First-principles data

Compound  Symmetry  experiment  Theory  Bulk modulus [GPa]
YPS  Pnma  -  r2SCAN+rVV10  89
V2PtC  P63/mmc  -  r2SCAN  259
Sr4SbI5  C2/m  -  r2SCAN+rVV10  18
Hf2V2C3  C2/m  -  r2SCAN  215
Sr2Zn5Al5  Pmmm  -  r2SCAN  65
AsSeS  C2/m  -  r2SCAN+D4  27
PrTa3O9  P21/m  -  r2SCAN  145
Ca6Bi3O  Cc  -  r2SCAN+rVV10  33
Ba7In3O2  Cmmm  -  r2SCAN  33
Li3MgGa2  P63/mmc  -  r2SCAN  34
CaMgZnP2  P3m1  -  r2SCAN+rVV10  69
Sc2Zn3  Cmcm  -  r2SCAN  82
Cs2Pt3Se4  Fmmm  -  r2SCAN+rVV10  28
CrMoO4  Cmmm  -  r2SCAN  247
Si2Te  Cmcm  -  r2SCAN+D4  35
InCrTeO6  P321  -  r2SCAN  182
LuMoO4  C2/c  -  r2SCAN  174
Heusler Ru2VSi  -  -  r2SCAN  274
Zn2Al4Si5O18  Cccm  -  r2SCAN  139
Al2SnO4  Ama2  -  r2SCAN  65
Zr2CoCuSn2  I-42d  -  r2SCAN  126
calcite-type AlBO3  R-3c  bulk modulus 207.2 GPa (synchrotron powder XRD in a diamond anvil cell at room temperature)  r2SCAN+rVV10  231
Sr2RuTaO6  P21/c  -  r2SCAN  185
Ag2CdSiTe4  I-4  -  r2SCAN  44